rhombohedral SrZn$_3$Sb$_3$ in R$\bar{3}$, #148 was studied in r2SCAN+D3(BJ) (remark: doubtful), where its density of electronic states g(E) within roughly 0.4 eV on either side of the Fermi level equals 0.361 states/eV per atom. Within PET-OMat-S (machine-learned potential), tetragonal Fe$_4$PtPd$_2$Ni$_3$ in P4mm, #99 is found to have a formation enthalpy of -0.05 eV/atom. Within DFT-HSE06, a Cl atom occupying a S lattice site in monoclinic Ge$_4$SSe$_3$ in P2$_1$, #4 (site fraction 1/4) is found to have a calculated largest eigenvalue gap in the neighborhood of the Fermi level of 1.337 eV and a calculated gap between the highest occupied and lowest unoccupied levels of 0.000 eV. Experimentally, GeS0.25Se0.75 (alloy, Pnma) has a band gap of 1.27 eV (nanostructure, diffuse reflectance). Within DFT-r2SCAN, an Y atom occupying a Zr lattice site in monoclinic Rb$_2$ZrCl$_4$Br$_2$ in C2/m, #12 (site fraction 1/4) is found to have an energy of substitution of 1.18 eV. Within rev-vdW-DF2, a neutral Ta vacancy (site 3 of 3) in hexagonal Ta$_5$As$_2$P$_3$ in P$\bar{6}$m2, #187 (30-atom host supercell) is found to have a density of electronic states g(E) within roughly 0.4 eV on either side of the Fermi level of 0.495 states/eV per atom. Within optB88-vdW, a neutral Si vacancy (site 3 of 3) in tetragonal NbSi$_7$C$_8$ in P$\bar{4}$m2, #115 (64-atom supercell, referenced to the pure elements) (remark: doubtful: it includes the strain energy of another functional's geometry) is found to have a defect formation energy of 4.52 eV. A Sr atom occupying a Ba lattice site in tetragonal BaMgAg$_2$In in I$\bar{4}$m2, #119 (site fraction 1/5) was studied in DFT-r2SCAN, where its density of electronic states g(E) within roughly 0.4 eV on either side of the Fermi level equals 0.539 states/eV per atom. Within DFT-HSE06, the (1 0 0) face of orthorhombic BeZnS$_2$ in Pna2$_1$, #33 (6.2 Å thin film) is found to have an electron affinity χ of 2.63 eV. A Hf atom occupying a Nb lattice site in rhombohedral Mg$_2$ScNbO$_6$ in R3, #146 (site fraction 1/4) was studied in HSE12s, where its calculated largest eigenvalue gap in the neighborhood of the Fermi level equals 5.016 eV, its calculated gap between the highest occupied and lowest unoccupied levels equals 0.312 eV, its total magnetization of the cell equals 1 μB and its largest atomic spin magnetic moment equals 0.295 μB. In substituting for Al in MnAl in P4/mmm (1 in 16) was studied in PBEsol+DMFT, where its largest long-lived d-shell local moment in the paramagnetic state equals 2.343 μB and its largest unscreened (instantaneous) d-shell local moment equals 2.814 μB. Within DFT-r2SCAN, a neutral Al vacancy in a sheet of copper aluminum telluride (36-atom host supercell) is found to have a work function of 4.93 eV. Within PET-OMat-S (machine-learned potential), Pd substituting for Ag in AgCuAl3 in P-3m1 (1 in 8) is found to have an energy of substitution of -2.22 eV.